Simulation summary

| Formula | Symmetry | Case | Method | Remark | Result | expt. |
|---|---|---|---|---|---|---|
| Ge2O8SiSn | Cmmm | uniaxially strained by -1.6% along [010] | r²SCAN | - | volume 9.5 Å³/atom | - |
| GaB4P5 | R3m | -0.5% biaxial strain in the (0001) plane | r²SCAN | - | lattice constant a 3.302 Å; lattice constant c 41.45 Å; density 3.408 g/cm³; mean distance to the nearest neighbour 1.992 Å; shortest distance from P to its first shell of neighbours 1.957 Å; longest distance from P to its first shell of neighbours 2.010 Å | - |
| F6SrW | Fm-3m | initial space group: Fm-3m | GGA-PBEsol | doubtful: the average over energy may be far from the value at the Fermi level itself, and can even change the other way | density of states within about 0.2 eV of the Fermi level 1.905 states/eV per atom | - |
| Br4Cl2InLu | C2 | fixed YLuCl2Br4 cell | B1WC | - | calculated smallest direct gap 3.944 eV | - |
| GaIn9Pb2 | P4/mmm | - | r²SCAN | - | formation energy 0.03 eV/atom | - |
| Co3Mn5NiPt | P4mm | - | MACE-MPA-0 (machine-learned potential) | - | shear modulus (Hill average) 82.65 GPa; Young's modulus (Hill average) 214.1 GPa; elastic constant C11 230.8 GPa; elastic constant C12 132.4 GPa; elastic constant C13 152.8 GPa; elastic constant C33 235.9 GPa | - |
| BaCuMnSe3 | P2_1/m | - | GGA-PBEsol | - | density of states within about 0.4 eV of the Fermi level 0.396 states/eV per atom; spin polarisation near the Fermi level 77.08 %; largest spin moment on one atom 3.676 μB | - |
| kotulskite (palladium monotelluride) | P6_3/mmc | under +3.38% shear between [0001] and [1-100] | HSE | - | calculated band gap 0.00 eV | unstrained PdTe (P63/mmc): band gap = 0 eV (a metal, no gap) |
| AgGdOSe | P4/nmm | - | GGA-PBEsol | - | formation energy -1.98 eV/atom | - |
| As2Ga2InSb | P3m1 | - | r²SCAN | doubtful: two programs disagree under PBEsol | Poisson's ratio (Hill average) 0.257; Vickers hardness (empirical estimate) 5.052 GPa; transverse speed of sound in a polycrystal 2.479 km/s; elastic Debye temperature 274.3 K | - |
| In2GaTe2S | P4mm | at 1 GPa | rev-vdW-DF2 | - | reflectance at 589 nm 39.76 %; refractive index at 589 nm 3.396; extinction coefficient at 589 nm 1.796; refractive index at 193 nm 0.898; extinction coefficient at 193 nm 2.005 | - |
| Hf4Ta3 | I4/mmm | - | MACE-MPA-0 (machine-learned potential) | without LO-TO splitting | highest zone-center phonon frequency 126 cm-1 | - |